Benchmark for MgLu2Se4 (Fd-3m)

Lattice constant a: lab: 11.43 Å (powder, experimental value quoted from ICSD) | calculated: DFT (PBE) 11.53 Å